HSE06 predicts that spinel CdSc₂S₄ has a lattice parameter a of 10.773 angstrom. As measured, CdSc2S4 (Fd-3m) has a = 10.733 Å (spinel).
B3LYP predicts that hexagonal perovskite Ba₃MgSb₂O₉ has a lattice parameter a of 5.919 angstrom and a c-axis length of 14.607 angstrom. In experiments on it, a = 5.844, c = 14.409 Å (diffraction).
PBEsol gives euclase (BeAlSiO₄(OH)) a lattice parameter a of 4.634 angstrom, a lattice parameter b of 14.348 angstrom, a c-axis length of 4.790 angstrom and a ∠(a, c) of 100.24 °. When BeAlSiO4(OH) (P21/c) is measured, c = 4.633 Å (euclase, monoclinic, single crystal, 300 K, P21/a setting, single-crystal XRD, on the paper's own axes).
PBE gives NaCl-type rubidium hydride a lattice parameter a of 6.051 angstrom. When RbH (Fm-3m) is measured, a = 6.05 Å (powder, 300 K).